Calculated properties

crystal	symmetry	system	functional	energy of formation [eV per atom]	measured
Ge2S3Br2	P-3, trigonal	-	r²SCAN+D4	-0.50	-
Ac2InSe4Br	Pbam, orthorhombic	-	r²SCAN+rVV10	-1.86	-
dirhodium trioxide (Rh2O3)	R-3c, rhombohedral	NM calculation	GGA-PBE	-0.67	Rh2O3 (phase not stated): formation enthalpy = -382.39 kJ/mol, or -0.79263 eV/atom (298 K)
Li3CuRh4O8	R-3m, rhombohedral	-	r²SCAN	-1.20	-
KIrBi4	I4/mcm, tetragonal	-	r²SCAN	-0.12	-
MnIrGe	P-62m	-	r²SCAN	-0.41	-
KAcF4	I4_1/amd, tetragonal	-	r²SCAN	-4.03	-
caesium nickel chloride (CsNiCl3)	P6_3/mmc, hexagonal	-	GGA-PBE	-1.26	-
CuInSnSe4	I-4, tetragonal	-	r²SCAN+rVV10	-0.48	-
Y3Ir2Pt2Ga4	Immm, orthorhombic	-	GGA-PBE	-0.87	-
Rb2OsO4	P-62m, hexagonal	-	HSE	-1.35	-
ordered Sr0.5Ca1.5N3	C2/m, monoclinic	-	r²SCAN	-0.67	-
Na2WTcO6	P-1	-	r²SCAN+U	-2.06	-
CeGa2	P6/mmm, hexagonal	-	r²SCAN	-0.72	formation enthalpy = -213.3 kJ/mol (high-temperature direct synthesis calorimetry)
LiNi3B2	Imma, orthorhombic	-	r²SCAN	-0.30	-
NiHfTa2O8	P2, monoclinic	-	GGA-PBE	-2.62	-
MnO	Iba2	-	r²SCAN+U	-1.91	MnO (cubic, Fm-3m): formation enthalpy = -385 kJ/mol (298 K)
delafossite CuRhO2	R-3m, rhombohedral	-	GGA-PBE	-0.62	-
AgAsS2	Cc, monoclinic	-	GGA-PBE	-0.10	-
brannerite cadmium metavanadate	-	-	r²SCAN	-2.30	-
chromium(III) oxyhydroxide (CrO(OH))	R3m, rhombohedral	-	r²SCAN+U+rVV10	-1.91	Cr2O3(H2O) (phase not stated): formation enthalpy = -358 kcal/mol (298 K)
ordered Rb0.5K0.5Au	I4_1/amd, tetragonal	-	GGA-PBE	-0.25	-
Na2TiTeO6	P2_1/c, monoclinic	-	r²SCANh	-2.12	-
K2Ca2CuO2(CO3)2	Cmce, orthorhombic	-	r²SCAN	-2.12	-
Cs2BeSiO4	Imm2, orthorhombic	-	r²SCAN+rVV10	-2.64	-
YFe2AsF4	C2/m, monoclinic	-	r²SCAN+U	-2.53	-
YTa2B3	Cmcm, orthorhombic	NM calculation	GGA-PBE	-0.68	-
Ba2NiRhO6	P6_3mc, hexagonal	-	r²SCAN+U	-1.91	-
ordered Fe2As0.5P0.5	Pm, monoclinic	-	r²SCAN	-0.14	-
SrIrGa	Imma, orthorhombic	NM calculation	r²SCAN	-0.44	-
Na2Li2SrP2	R-3m, rhombohedral	-	LAK	-0.80	-
SrAl2Se2S2	C2, monoclinic	-	HSE	-1.51	-